Computed values

BaLi2SbP (No. 107)
functional: SOGGA
V/N: 22.3 Å³ per atom

ordered Sr0.8Ca0.2Te (No. 139)
functional: r²SCAN+rVV10
V/N: 36.1 Å³ per atom

BiMgBaH (No. 129)
functional: HSE
V/N: 26.6 Å³ per atom

CdBr2 (Fm-3m)
functional: HSE
V/N: 28.0 Å³ per atom

ordered W1.5Mo1.5Pt (No. 115)
functional: GGA-PBEsol
V/N: 15.2 Å³ per atom

NiBa2Ge (No. 160)
functional: PET-OMat-S (machine-learned potential)
V/N: 37.3 Å³ per atom

Ga2InP3 (No. 156), (0001) in-plane biaxial strain of -1.6%
functional: PET-MAD-S 1.6+D3(BJ) (machine-learned potential)
V/N: 21.2 Å³ per atom

In9ZrHf2 (No. 69)
functional: SG4
V/N: 21.6 Å³ per atom

Ti3Pt (Pm-3n), at 1.5 GPa
functional: DFT-LDA
V/N: 14.9 Å³ per atom
experimental value: Ti3Pt (Pm-3n) at ambient pressure: volume = 15.91 Å³/atom (diffraction)

AuNa2KO2 (No. 58)
functional: GGA-PBEsol
V/N: 17.9 Å³ per atom
experimental value: volume = 18.71 Å³/atom (diffraction)

CuSr2O3 (No. 71), (010) in-plane biaxial strain of +2%
functional: r²SCAN
V/N: 14.9 Å³ per atom
experimental value: unstrained CuSr2O3 (Immm): volume = 14.54 Å³/atom (diffraction)

Si4C3Ge (No. 25), (001) in-plane biaxial strain of -1%
functional: HSE
V/N: 12.2 Å³ per atom